crystal, space group, system, functional, remark, average volume per atom [Å^3/atom], expt.
orthorhombic ordered Ta0.75Nb0.25C, Fmm2, -, DFT (PBEsol), -, 11, -
chalcopyrite MgSiP2, I-42d, -, rSCAN, -, 21, volume 20.65 Å³/atom (diffraction)
Ag6SnSO8, I41/amd, +2% biaxial strain in the (110) plane, GAM, -, 17, -
orthorhombic SrFeN2, Cmce, biaxially strained by +1.5% in the (100) plane, PET-MAD-S 1.6 (machine-learned potential), -, 14, -
monoclinic Sc2AlInTe6, Cm, -, rev-vdW-DF2, -, 30, -
trigonal Pb7Bi2, P-31m, biaxially strained by -2.4% in the (0001) plane, DFT (r2SCAN), -, 31, -
CH3BrClF, Pnma, -, PET-MAD-S 1.6+D3(BJ) (machine-learned potential), -, 14, -
triclinic C7H6ClNO4S, P-1, -0.5% [001] uniaxial strain, PET-OMat-S+D3(BJ) (machine-learned potential), -, 11, "unstrained C7H6ClNO4S (P-1): volume 11.39 Å³/atom (298 K, diffraction)"
alpha-CF4, C2/c, -, r2SCAN+D3(BJ), doubtful: two programs disagree under rVV10, 13, volume 13.28 Å³/atom (diffraction)
triclinic CH3N3O2S, P-1, +1% [001] uniaxial strain, rVV10, -, 11, "unstrained CH3N3O2S (P-1): volume 11.45 Å³/atom (120 K, diffraction)"
orthorhombic CdPtSi, Pnma, -, MACE-MPA-0 (machine-learned potential), doubtful: it relaxed to a cell whose proportions differ from the given one's by over 8%, 17, -
monoclinic TiV3Co4Ge4, Pm, -, hybrid DFT (HSE06), -, 13, -
monoclinic Sb4As2TeS3, Cm, -0.8% [010] uniaxial strain, r2SCAN+D3(BJ), -, 26, -
monoclinic IrNi5, C2/m, +1.6% [001] uniaxial strain, DFT (PBEsol), -, 11, -
orthorhombic La6In2SnGe, F222, -, HSE12, -, 31, -
SnPTe3, Pm, Pm order with 50% unlike pairs, DFT (r2SCAN), -, 31, -
RbK4CuAs2, R-3m, -, hybrid DFT (HSE06), -, 32, -
monoclinic CoSe2, C2/m, -, rev-vdW-DF2, -, 17, CoSe2 (Pa-3): volume 16.76 Å³/atom (diffraction)
trigonal RbCoCrF6, P312, -, DFT (r2SCAN), -, 16, -
stannite Cu2ZnGeS4, I-42m, +2% uniaxial strain along [001], DFT (PBEsol), -, 18, -
orthorhombic ordered Al0.625Ga0.375N, C222, -0.75% [100] uniaxial strain, PET-MAD-S 1.6 (machine-learned potential), -, 9, -
monoclinic H3PO4, Cm, at 1 GPa, DFT-LDA, doubtful: it relaxed to a cell whose proportions differ from the given one's by over 8%, 8, "H3PO4 (P212121) at ambient pressure: volume 8.44 Å³/atom (295 K, diffraction)"
TaV2C2, R-3m, -0.8% biaxial strain in the (11-20) plane, DFT (PBEsol), -, 11, -
orthorhombic CoPdFe, Imm2, -, MACE-MPA-0 (machine-learned potential), -, 13, -